B1 YSb, external pressure of 6 GPa
functional: PBE
D(E) averaged from about 0.2 eV below to about 0.2 eV above EF: 0.144 states/eV per atom

ordered Ge₁.₅Si₁.₅N₄ (P6̄, no. 174), external pressure of 20 GPa
functional: PBE
average volume per atom: 10.6 Å3/atom

Cu₄Mn₄PAs₃ (Amm2, no. 38), biaxially strained by +1% in the (001) plane
functional: PBEsol
remark: not the ground state
average volume per atom: 13.2 Å3/atom

TaNbC2 (Ama2)
functional: MACE-MPA-0 (machine-learned potential)
B0: 315 GPa

LaAlSe₃ (I4̄m2, no. 119)
functional: PBE
calculated min. direct gap: 0.356 eV

AlGaCO (R3m, no. 160), external pressure of 5 GPa
functional: r2SCAN
average volume per atom: 11.5 Å3/atom

Cd4S3Te (P3m1), -3.6% biaxial strain in the (0001) plane, other dimensions held
functional: PBEsol0
calculated E_gap: 0.99 eV

LiBiV4O12 (P-1), at 2.5 GPa
functional: r2SCAN
cell length a: 4.979 Å
cell length b: 6.806 Å
c lattice constant: 7.061 Å
ρ: 4.895 g cm⁻³
average distance from each atom to its closest neighbor: 1.775 Å
shortest Li nearest-neighbour distance: 2.165 Å

RbNaSe (F4̄3m, no. 216)
functional: r2SCAN
remark: without LO-TO splitting
highest Γ-point phonon frequency: 126 cm-1

ordered In₀.₇₅Ga₀.₂₅Te (I422, no. 97), +2.25% biaxial strain in (001), no Poisson relaxation
functional: vdW-DF
calculated min. direct gap: 0.738 eV

zinc-blende GaP (F-43m), +1.2% biaxial strain in the (001) plane
functional: PBE
average volume per atom: 21.1 Å3/atom
measured: unstrained GaP (F-43m): volume 20.24 Å³/atom (diffraction)

CTi3O8 (R3m)
functional: PBEsol
cell length a: 5.414 Å
c lattice constant: 27.92 Å
ρ: 1.994 g cm⁻³
average distance from each atom to its closest neighbor: 1.612 Å

Ba₂ZrTe₄ (I4/mmm, no. 139), biaxially strained by -0.8% in the (001) plane
functional: PBEsol
average volume per atom: 37.0 Å3/atom

hexagonal close-packed Lu, external pressure of 2 GPa
functional: PBE
remark: doubtful
Fermi velocity averaged over the Fermi surface: 3.117 10⁵ m/s

Sn₃S₄Se₂, 2D sheet
functional: HSE06
electron affinity: 4.92 eV

K2ReF4Cl2 (P4/mmm), at 4.5 GPa
functional: vdW-DF-cx
magnetic moment: 0.29 μ_B/atom

CeLaCo2Si2 (P4mm), -1% biaxial strain in the (001) plane
functional: PBE
calculated E_gap: 0.00 eV

InAlP2 (P-4m2)
functional: PBE+D3
calculated min. direct gap: 1.546 eV
measured: Al0.5In0.5P (alloy, F-43m): smallest direct gap 2.61 eV (film, 6e+17 carriers per cm³, p-type cladding layer in laser structure, photoreflectance)

ScGe₂InTe₅ (P3m1, no. 156)
functional: PBE
remark: doubtful: it includes the strain energy of another functional's geometry
formation energy from the elements: -0.42 eV atom⁻¹

rock salt PbTe
functional: PBEsol
average volume per atom: 33.4 Å3/atom
measured: volume 29.18 Å³/atom (diffraction)

YInB2N4 (Cm)
functional: HSE06@PBE
calculated E_gap: 1.86 eV

Pb2Se2VO8Cl (P21)
functional: PBEsol
remark: doubtful
conduction-band effective mass: 2.07 mₑ

chalcopyrite CuGaSe₂
functional: optB88-vdW
average volume per atom: 23.0 Å3/atom
measured: volume 21.76 Å³/atom (293 K, diffraction)

cubic CdTe
functional: PBE
Poisson's ratio νH in the Hill approximation: 0.333
longitudinal wave velocity of the polycrystalline aggregate: 3.121 km/s
shear sound speed (polycrystalline): 1.562 km/s
ΘD (elastic): 157.4 K
measured: Poisson's ratio 0.41 (zincblende), longitudinal speed of sound 3.4 km/s (zincblende, 300 K), transverse speed of sound 1.7 km/s (zincblende, 300 K), Debye temperature 160 K (calorimetric, limit T to 0 K)